Simulation summary

Crystal	Space group	System	Theory	Calculated Eg [eV]	measured
Cu2InGaS4	I-42m	at 3 GPa	HSE06	1.62	-
MgZn3TeSe3	Cm	-	HSE06	2.04	-
HfZrTi2N4	R3m	at 9 GPa	LAK	0.00	-
KAg2PS4	I-42m	-	optB88-vdW	0.89	band gap 2.92 eV (powder, optical absorption edge)
R-Nb2O5	C2/m	+2.4% uniaxial strain along [001]	LDA	2.09	unstrained Nb2O5 (amorphous): band gap 3.4 eV
C5H4N2O3S2	P-1	-1.2% biaxial strain in the (001) plane	LDA	2.05	-
Al5As4Sb	I-4	+0.75% [001] uniaxial strain	DD-r²SCANH	2.10	-
C9H6AuClN3PS3	P-1	-	r²SCAN+D4	3.26	-
Ru2Pt7	P-31m	-	LDA	0.00	-
Nb2VN3	Cm	-	r2SCAN	0.00	-
UPt2Sn	P63/mmc	+2.4% biaxial strain in the (0001) plane, other dimensions held	WC	0.00	unstrained UPt2Sn (ZrPt2Al type, P63/mmc): band gap 0 eV (a metal, no gap)
W3MoN4	Cm	-	r2SCAN	0.00	-
TiMn2Te6	C2/m	-	HSE06	0.00	-
InAl3PAs3	Pmm2	-0.8% [001] uniaxial strain	HSE06	1.95	-
LaSH	P-6m2	at 9 GPa	GW (G0W0 from HSE06)	3.29	-
CsKSnF6	P312	-	HSE06	7.78	-
MnZn2InN	P4/mmm	on the lattice of MnCo2InN	HSE06	0.00	-
Sc3Li4	I4/mmm	-	HSE03	0.00	-
BaIn6Sn2	P4/mmm	-	HSE03+SOC	0.00	-
FePtAl	P63/mmc	-	vdW-DF-cx	0.00	-
Zr2V3Cr	R-3m	-	r2SCAN	0.00	-
C6HI2N3O6	C2	at 1.5 GPa	HSE06+D3	2.78	-
Pd5Al3	Cmmm	-	HSE06	0.00	-
C4H4O2	P-1	at 2 GPa	HSE06+D3	5.10	-
ScAlBr6	Fm-3m	on the lattice of ScGaBr6	DD-r²SCANH	3.31	-
CsPbGeO3F	P-6m2	-	HSE06	4.32	-
NaNCO	Cmcm	at 8 GPa	rVV10	4.57	-
Mg3CdSn2Se6	P4mm	-	HSE06	0.00	-
VPt4	C2/m	-	rMS-RPBEl	0.00	-
In6GaAlN8	P3m1	+2.4% biaxial strain in (0001), no Poisson relaxation	HSE06@PBE	1.05	-
Zn4MnSe4Te	I-4	on the lattice of Cd4MnSe4Te	PBEsol	0.43	-
Ba4Sr3MgGe4	Pm	lattice fixed to that of Ba4Sr3MgSi4	GW (G0W0 from r²SCAN)	0.44	-